Computed values

According to r2SCAN, tetragonal Ta8Co (space group I4/mmm) ((001)-plane biaxial strain: -3%) has an average DOS within approximately ±0.2 eV of the Fermi level of 0.799 states/eV per atom, a ΔE vs. the undeformed cell of 30.31 meV/atom and an avg. in-plane stress (+ = tension) of -9.917 GPa.
According to rVV10, monoclinic C8H8Br4 (space group P21/c) ((001)-plane biaxial strain: +0.75%) has a theoretical bandgap of 2.95 eV.
According to SOGGA, cubic ZrNi4Sb (space group F-43m) (+2.4% biaxial strain in (001), no Poisson relaxation) has a theoretical bandgap of 0.00 eV.
According to PET-OMat-S (machine-learned potential), hexagonal KBaBi (space group P-62m) has a formation energy per atom of -0.66 eV atom⁻¹.
At the HSE06 level, orthorhombic BaCu3O4 (space group Cmmm) (-2.25% strain along [100], no Poisson relaxation) (remark: doubtful) shows a total magnetic moment per atom of 0.12 μB per atom.
At the HSE06 level, tetragonal KGaGeO4 (space group I-4) shows a theoretical bandgap of 3.90 eV.
At the PET-OMat-S (machine-learned potential) level, BN (space group F-43m) (-1% biaxial strain in the (111) plane) shows a V/N of 5.8 Å³/atom. In experiments on unstrained BN (F-43m), the volume is 5.91 Å³/atom (diffraction).
According to SevenNet-0 (machine-learned potential), LuIn2Ga2N5 (space group Immm) (remark: without LO-TO splitting) has a highest Γ-point phonon frequency of 517 cm-1.
At the optB88-vdW level, SrIrGe3 (space group I4mm) (+0.75% uniaxial strain along [110]) shows an average DOS within approximately ±0.2 eV of the Fermi level of 0.335 states/eV per atom.
According to LDA, monoclinic GeO2 (space group P21) has an average electron effective mass of 0.48 mₑ.
According to PBEsol, rhombohedral Ta3Nb4Co6 (space group R-3m) has a formation energy per atom of -0.24 eV atom⁻¹.
According to PBEsol, tetragonal Sr2OTe (space group P4/nmm) (pressure: 2 GPa) has an energy at which optical absorption first reaches 10 per micrometre of 2.972 eV, an optical reflectivity at a wavelength of 589 nm of 21.31 %, a refractive index n (λ = 589 nm) of 2.715, an absorption index k at 589 nm of 0.035, a refractive index n (λ = 193 nm) of 1.749 and an absorption index k at 193 nm of 1.763.
At the r2SCAN level, tetragonal MgZrCu (space group P4/nmm) shows a V/N of 18.6 Å³/atom.
At the HSE06+D3 level, triclinic C14H12Cl6Si2 (space group P-1) (pressure: 0.5 GPa) (remark: doubtful) shows a hole effective mass m_h* harmonically averaged over directions of 4.668 mₑ.
According to PET-OMat-S (machine-learned potential), ZnMoO4 (space group Cmcm) has a lowest zone-center optical phonon frequency (negative if imaginary) of 94.47 cm-1.
At the HSE06 level, Ca2Ni4AgSn3 (space group P-4m2) shows a formation energy per atom of -0.31 eV atom⁻¹.
According to r2SCAN+D3(BJ), monoclinic C7H4Cl2Se (space group P21/m) has a V/N of 13.4 Å³/atom.
At the r2SCAN level, cubic WRe4Al (space group F-43m) (remark: without LO-TO splitting) shows a highest Γ-point phonon frequency of 294 cm-1.
According to r2SCAN, trigonal LaHfSbO6 (space group P312) ((11-20)-plane biaxial strain: +0.5%) has an energy at which optical absorption first reaches 10 per micrometre of 4.968 eV, an optical reflectivity at a wavelength of 589 nm of 10.94 %, a refractive index n (λ = 589 nm) of 1.988, an absorption index k at 589 nm of 0.000, a refractive index n (λ = 193 nm) of 2.309 and an absorption index k at 193 nm of 0.473.
At the SevenNet-0 (machine-learned potential) level, SmAuGe (space group Cmc21) (-2% biaxial strain in the (0001) plane) shows a ΔE vs. the undeformed cell of 4.985 meV/atom and an avg. in-plane stress (+ = tension) of -1.746 GPa.
According to PBEsol, cubic Ba2RhZnSe6 (space group Fm-3m) has a V/N of 24.8 Å³/atom.
According to OFR2, monoclinic CaSe2O5 (space group C2/c) has a hole effective mass m_h* harmonically averaged over directions of 3.018 mₑ.
At the PET-OMAD-S (machine-learned potential) level, trigonal Hf6C (space group P-31m) shows a lowest zone-center optical phonon frequency (negative if imaginary) of 88.26 cm-1.
According to optB88-vdW+U, rhombohedral SrBiFeZrO6 (space group R3) (remark: not the ground state) has a maximum atom-resolved spin moment of 4.257 μ_B.